NiFeSe2 in P-4m2 by LDA (remark: not the ground state; doubtful) → V/N 16.5 Å³/atom
SnO2 in #181 by rev-vdW-DF2 → V/N 23.0 Å³/atom; vs observed: SnO2 (P42/mnm): volume 11.92 Å³/atom (diffraction)
HfZrNi2Al2 in Amm2, -1% biaxial strain in the (001) plane by PET-OMat-S (machine-learned potential) → V/N 15.6 Å³/atom
alpha-Sn in #227 by LDA → V/N 33.6 Å³/atom; vs observed: volume 34.19 Å³/atom (diffraction)
wurtzite GaSb in #186 by MACE-MPA-0+D3(BJ) (machine-learned potential) → V/N 28.6 Å³/atom
ZrNbO4 in #115 by PBEsol → V/N 10.7 Å³/atom
SnSb2Se2Te2 in #160, +2% [1-100] uniaxial strain by LDA → V/N 28.4 Å³/atom
ordered Ta0.5Nb0.5P in #7, -1.5% (001) biaxial strain by SevenNet-l3i5 (machine-learned potential) → V/N 15.8 Å³/atom
LiCuO in #15, under 2.5 GPa by optB88-vdW → V/N 11.2 Å³/atom; vs observed: LiCuO (I4/mmm) at ambient pressure: volume 11.50 Å³/atom (diffraction)
ordered Ta0.5Nb0.5N in #44 by MACE-MPA-0 (machine-learned potential) → V/N 10.9 Å³/atom
Hf2SiN4 in R3m by SevenNet-0 (machine-learned potential) (remark: doubtful: it relaxed to a cell whose proportions differ from the given one's by over 8%) → V/N 11.8 Å³/atom
As3Sb in #6, under 2 GPa by PBEsol → V/N 22.4 Å³/atom
CuBiO2 in #71, -2.25% (010) biaxial strain by vdW-DF-C09 → V/N 15.9 Å³/atom
ordered HgSe0.2Te0.8 in #44 by LDA → V/N 32.4 Å³/atom
ZrNBr in #59 by vdW-DF2 → V/N 23.2 Å³/atom; vs observed: volume 21.37 Å³/atom (diffraction)
CsO3Cl in Pmn21 by LDA → V/N 16.8 Å³/atom; vs observed: CsO3Cl (R3m): volume 19.67 Å³/atom (298 K, diffraction)